crystal; space group; theory; result; experiment
Cs2PbCl4; I4/mmm; HSEsol; energy of formation -1.8 eV/atom; -
Be3(BO3)F3; Cmc21; r2SCAN; "density 1.83 g/cm³; energy above competing phases 21 meV/atom; cohesive energy 6.01 eV/atom"; -
Na2(ClO4)F; Pnma; r2SCAN; energy of formation -1.2 eV/atom; -
AuCu3-type UGe3; Pm-3m; PBE; volume 19 Å³/atom; volume 18.60 Å³/atom (diffraction)